DFT results

CaBi$_{2}$SnO$_{6}$ (R$\bar{3}$, #148)
functional: MACE-MPA-0+D3(BJ) (machine-learned potential)
atomic volume: 15.1 Å³ per atom

ordered Ba$_{0.5}$Ca$_{0.5}$MnO$_{3}$ (P4/mmm, #123)
functional: DFT (LDA)
remark: not the ground state
atomic volume: 10.7 Å³ per atom

In4NPAs2 (Cm), +0.8% biaxial strain in the (001) plane
functional: DFT (LDA)
atomic volume: 23.8 Å³ per atom

PdNi (R$\bar{3}$m, #166), -1% biaxial strain parallel to (0001)
functional: DFT (LDA)
atomic volume: 12.2 Å³ per atom

HfSnSe$_{4}$ (P$\bar{3}$m1, #164)
functional: PBE+D3(BJ)
atomic volume: 25.1 Å³ per atom

In$_{4}$Ga$_{3}$P$_{5}$As$_{2}$ (R3m, #160)
functional: DFT-PBEsol
atomic volume: 23.9 Å³ per atom

ordered Sc$_{0.5}$Al$_{0.5}$N (P3m1, #156), uniaxially strained by +1.5% along [0001]
functional: DFT-PBEsol
atomic volume: 12.3 Å³ per atom

InF$_{3}$ (R$\bar{3}$c, #167)
functional: PET-OMat-S (machine-learned potential)
atomic volume: 16.2 Å³ per atom
observed: volume = 15.19 Å³/atom (diffraction)

PdPtSn$_{8}$ (C222, #21)
functional: DFT-PBEsol
atomic volume: 23.5 Å³ per atom

CoAu2Cu (C2/m)
functional: EAM (force field)
atomic volume: 14.4 Å³ per atom

GaAlAsBi (Pmm2, #25)
functional: DFT-PBE
atomic volume: 28.2 Å³ per atom

Ruddlesden-Popper Sr3Fe2O6 (I4/mmm)
functional: PET-OMat-S (machine-learned potential)
atomic volume: 14.4 Å³ per atom